Calculated properties

Calculations on Rh2CuZn3 (Cmmm) with SevenNet-l3i5 (machine-learned potential) yield a bulk elastic modulus of 150 GPa.
With MACE-MPA-0 (machine-learned potential), we obtain for LuRbO2 (R-3m) a formation energy per atom of -2.63 eV/atom.
Experimentally, CsH (Fm-3m) has a volume of 32.40 Å³/atom (diffraction). Calculations on CsCl-type CsH (Pm-3m) with GGA-PBEsol yield a volume per atom of 25.8 Å^3/atom.
Calculations on NaLiMgS2 (I-4m2) with PET-OMAD-S (machine-learned potential) (remark: without LO-TO splitting) yield a highest Γ-point phonon frequency of 432 cm⁻¹.
With HSE, we obtain for RuCuAl2 (Cmme) a calculated bandgap of 0.00 eV.
Calculations on Y3LuO6 (P3m1) with HSE yield a calculated lowest direct band-gap energy E_dir of 5.926 eV.
With PET-MAD-S 1.6 (machine-learned potential), we obtain for HfTiRuPtSb2 (Cc) (+2.4% [010] uniaxial strain) a volume per atom of 20.4 Å^3/atom.
Calculations on Al5Zn (P-6m2) with PET-MAD-S 1.6 (machine-learned potential) yield a formation energy per atom of 0.06 eV/atom.
With HSE, we obtain for MgAu5As (P4/mmm) a lowest q = 0 optical phonon frequency ν_opt (minus sign if imaginary) of 50.20 cm⁻¹.
With r²SCAN, we obtain for RaSrSTe (R3m) a volume per atom of 36.9 Å^3/atom.
With HSE, we obtain for Sc4AuCu3 (P4/mmm) a calculated bandgap of 0.00 eV.
With MS1, we obtain for ZrTiV10 (C2/m) a mean density of states in a window of roughly ±0.4 eV centred on EF of 1.611 states/eV per atom.